hexagonal CdTe by PBEsol → atomic volume 33.9 Å³ per atom; vs experiment: CdTe (F-43m): volume = 34.01 Å³/atom (diffraction)